Simulation summary

crystal & symmetry & system & method & volume [Å³ per atom] & lab value \\
\hline
tetragonal Ta$_{5}$WMn$_{4}$ & P4/mmm, no. 123 & at 3 GPa & DFT (PBEsol) & 14.3 & - \\
orthorhombic Mg$_{4}$La$_{2}$PtLi & Amm2, no. 38 & - & PET-OMAD-S (machine-learned potential) & 23.9 & - \\
AuPd2AgSn2 & P3m1 & - & r2SCAN meta-GGA & 18.0 & - \\
orthorhombic TiCoCu & Cmcm, no. 63 & - & DFT (PBEsol) & 12.2 & - \\
tetragonal cadmium metaborate & I4/m, no. 87 & -1.2% uniaxial strain along [001] & DFT (PBEsol) & 10.1 & - \\
cubic V$_{2}$WFe & Fm-3m, no. 225 & - & BLYP & 13.7 & - \\
cubic Pt$_{7}$Cu & Fm-3m, no. 225 & +2% biaxial strain in the (001) plane & PET-OMat-S (machine-learned potential) & 15.3 & unstrained Pt7Cu (Fm-3m): volume 14.77 Å³/atom (diffraction) \\
FeB-type hafnium monosilicide & - & - & DFT-LDA & 16.4 & volume 16.97 Å³/atom (diffraction) \\
PtMg7 & Fm-3m & - & DFT (PBEsol) & 19.6 & - \\
orthorhombic TaCoS$_{5}$ & Cmcm, no. 63 & - & rVV10 & 18.6 & - \\
monoclinic Sn$_{3}$Ge$_{7}$Si$_{2}$ & Cm, no. 8 & -2% biaxial strain in the (010) plane & DFT (PBEsol) & 24.3 & - \\
tetragonal germanium disulfide & I-42d, no. 122 & +1.5% uniaxial strain along [001] & HSE06 hybrid DFT & 24.7 & unstrained GeS2 (I-42d): volume 22.88 Å³/atom (diffraction) \\
cubic WCo$_{3}$ & Pm-3n, no. 223 & - & HSE06 hybrid DFT & 12.0 & WCo3 (P63/mmc): volume 11.69 Å³/atom (diffraction) \\
hexagonal ZrScGa$_{4}$ & P6/mmm, no. 191 & - & r2SCAN meta-GGA & 17.4 & - \\
trigonal sulfur & P3$_{2}$21, no. 154 & - & r²SCAN+D3(BJ) & 23.8 & S (Fddd): volume 25.52 Å³/atom (diffraction) \\
pyrochlore bismuth iridate & - & +1.6% uniaxial strain along [111] & DFT (PBEsol) & 12.6 & - \\